Compound & Symmetry & System & lab value & Theory & Remark & Result \\
\hline
HfSnO4 & Cmmm & (010) surface, 10.4 Å film & - & hybrid DFT (HSE06) & - & computed direct band gap 2.943 eV \\
Sb2Te3 & #166 & freestanding sheet, 2 layers & - & PET-OMat-S+D3(BJ) (machine-learned potential) & - & cleavage energy 0.38 J/m^2 \\
β-InSe & - & Se-site I (ISe), 1 in 16 & - & SevenNet-0+D3(BJ) (machine-learned potential) & - & substitution energy -0.15 eV \\
Al2GaP3 & #44 & (010) slab, 11.6 Å film & - & PET-OMat-S (machine-learned potential) & - & specific surface energy 0.92 J/m^2 \\
Ta3ZrC4 & #221 & C-site B (BC) (next to 4 Ta and 2 Zr), 1 in 16 & - & r2SCAN+D3(BJ)-ATM & doubtful & density of electronic states g(E) within roughly 0.4 eV on either side of the Fermi level 0.289 states/eV per atom \\
SnMgN2 & #156 & N-site O (ON) (next to 1 Mg and 3 Sn), 5.56% O & - & PBE+D3(BJ) & - & computed energy gap between occupied and unoccupied states 0.000 eV \\
HfSiO4 & #65 & O-site Cl (ClO) (next to 2 Si), 6.25% Cl & - & DFT-PBE & doubtful & mean distance between the dopant and its 2 nearest neighbours 2.402 Å \\
Li4C2SO5 & #5 & - & - & DFT-PBE & doubtful: it includes the strain energy of another functional's geometry & formation energy -1.65 eV atom⁻¹ \\
TaLaBa2O6 & #148 & - & - & hybrid DFT (HSE06) & - & computed maximum bandgap in the neighbourhood of the Fermi energy 5.159 eV; computed energy gap between occupied and unoccupied states 5.159 eV \\
MoTiN2 & #164 & under +0.5% of biaxial strain in the (0001) plane & - & rev-vdW-DF2 & - & density of electronic states g(E) within roughly 0.4 eV on either side of the Fermi level 0.380 states/eV per atom \\
Al2Ga2GeO8 & #12 & - & - & HSE06@PBE & - & computed maximum bandgap in the neighbourhood of the Fermi energy 4.604 eV; computed energy gap between occupied and unoccupied states 4.604 eV \\
AgBiS2 & R-3m & neutral Ag-on-Bi antisite, 28-atom cell, from the pure elements & - & PBEsol+D3(BJ) & doubtful: it includes the strain energy of another functional's geometry & formation energy 2.08 eV \\
Hg3 S5 Se1 Zn3 & P3m1, #156 & B substitutional on Zn (site 3 of 3), sublattice concentration 1/9 & - & DFT-PBEsol & - & substitution energy 2.93 eV \\
4H-ZnS & #186 & Zn-site Ga (GaZn) (site 1 of 2), 1 in 16 & - & DFT (r2SCAN) & - & lattice parameter a 3.827 Å; lattice constant c 12.53 Å; mean distance between the dopant and its 4 nearest neighbours 2.436 Å; per-atom volume change ΔV/V0 1.450 % \\
NiTiGe2 & #31 & - & - & DFT-PBE & - & lowest zone-centre optic mode frequency (negative when imaginary) 47.89 1/cm \\
cubic InN & - & - & InN (P63mc): volume = 15.39 Å³/atom (diffraction) & DFT-PBEsol & - & volume 15.4 A^3/atom \\
GeSiO4 & #14 & (010) slab, 4.3 Å film & - & DFT-PBEsol & - & specific surface energy 1.12 J/m^2 \\
AlCu & R-3m & (11-20) surface, 8.2 Å film & - & MACE-MPA-0 (machine-learned potential) & - & specific surface energy 1.08 J/m^2 \\
Ta4CN & P-3m1 & - & - & DFT-PBEsol & - & lattice parameter a 3.094 Å; lattice constant c 9.710 Å \\
zinc-blende SiGe & - & (110) slab, 17.6 Å film, hydrogen-capped & - & DFT-PBEsol & - & electron affinity (EA) 3.64 eV \\
GeSi2N4 & Imma & C substituting for N (next to 1 Ge and 3 Si), 1 in 16 & - & r2SCAN+D3(BJ) & - & total magnetic moment per cell 1 Bohr magnetons; maximum site-projected spin moment 0.333 Bohr magnetons \\
TiO2(B) & #12 & (110) slab, 10.7 Å film & TiO2 (P42/mnm): ionisation energy = 8.2 eV ((110) face) & DFT-PBE & - & ionization energy 7.29 eV \\
ZnMgO2 & #160 & (11-20) slab, 4.9 Å film & Mg0.5Zn0.5O (alloy): band gap = 4.5 eV (film, metastable solid solution) & PBE0@PBE & - & computed energy band gap 4.54 eV \\
GeSe2 & #122 & (110) slab, 8.5 Å film & - & hybrid DFT (HSE06) & - & ionization energy 6.81 eV \\
SrS & - & film, in (110) orientation,, about 8 Å thick & - & optB88-vdW & - & computed direct band gap 2.142 eV \\
MoW2GeSi5 & #8 & - & - & PET-OMat-S (machine-learned potential) & - & lowest zone-centre optic mode frequency (negative when imaginary) 128.1 1/cm \\
Zn5Mg3Cd2Te10 & #6 & - & - & DFT-PBEsol & - & formation energy -0.50 eV atom⁻¹ \\
GaAl4P5 & Imm2 & neutral Ga-on-P antisite (next to 4 Al), 30-atom cell, from the pure elements & - & PET-OMat-S+D3(BJ) (machine-learned potential) & - & formation energy 3.61 eV \\
MoSi2-type AlAu2 & #139 & (001) slab, 17.5 Å film & - & DFT (r2SCAN) & - & work function φ 4.87 eV \\
CdI2-type RhTe2 & - & (10-10) slab, 16.9 Å film & - & DFT-PBEsol & - & work function φ 4.63 eV \\
Sr2N & #166 & (11-20) slab, 5.7 Å film & - & DFT (r2SCAN) & - & computed energy band gap 0.00 eV \\
Zn4S3Te & #156 & - & - & PET-OMat-S (machine-learned potential) & - & formation energy -0.68 eV atom⁻¹ \\